Calculated properties

We ran PBEsol, fully quasi-harmonic on tetragonal TiH<sub>2</sub> and found that its mean linear thermal expansion coefficient at 300 K (full QHA, PBEsol) is 6.6 ×10⁻⁶ K⁻¹. When TiH2 (Fm-3m) is measured, the linear thermal expansion coefficient is 12.53 10⁻⁶/K (powder, 303 to 673 K, in-situ EXAFS).

When orthorhombic Pd<sub>5</sub>Ga<sub>3</sub> (Cmmm, orthorhombic) is calculated with DFT (PBEsol), the mean linear thermal expansion coefficient at 300 K (full QHA, PBEsol) is 15.8 ×10⁻⁶ K⁻¹ and the fraction of the positive thermal expansion canceled by negative-Grüneisen modes at 300 K (PBEsol) is 0.0 %.

When AcB2C2 (P4/mbm) is calculated with PBEsol, fully quasi-harmonic, the mean linear thermal expansion coefficient at 300 K (full QHA, PBEsol) is 4.8 ×10⁻⁶ K⁻¹.

We ran DFT (PBEsol) on tetragonal Al<sub>2</sub>Si<sub>5</sub>P<sub>3</sub> (I-4m2, tetragonal) and found that its mean linear thermal expansion coefficient at 300 K (full QHA, PBEsol) is 2.6 ×10⁻⁶ K⁻¹ and its fraction of the positive thermal expansion canceled by negative-Grüneisen modes at 300 K (PBEsol) is 53 %.

We ran DFT (PBEsol) on DyMgIn (P-62m) and found that its mean linear thermal expansion coefficient at 300 K (full QHA, PBEsol) is 14.5 ×10⁻⁶ K⁻¹, its fraction of the positive thermal expansion canceled by negative-Grüneisen modes at 300 K (PBEsol) is 0.0 % and its PBEsol thermal expansion mismatch with 21 × 10⁻⁶/K (average linear coefficient at 300 K) is 7.4 ×10⁻⁶ K⁻¹.

When tetragonal LaRuSi<sub>3</sub> (I4mm, tetragonal) is calculated with PBEsol, fully quasi-harmonic, the mean linear thermal expansion coefficient at 300 K (full QHA, PBEsol) is 8.9 ×10⁻⁶ K⁻¹.

We ran DFT (PBEsol) on cubic LaNiGe (P2<sub>1</sub>3, cubic) and found that its mean linear thermal expansion coefficient at 300 K (full QHA, PBEsol) is 9.4 ×10⁻⁶ K⁻¹ and its fraction of the positive thermal expansion canceled by negative-Grüneisen modes at 300 K (PBEsol) is 0.0 %.

When cubic Ca<sub>2</sub>OsH<sub>6</sub> (Fm-3m, cubic) is calculated with PBEsol, fully quasi-harmonic, the mean linear thermal expansion coefficient at 300 K (full QHA, PBEsol) is 19.0 ×10⁻⁶ K⁻¹.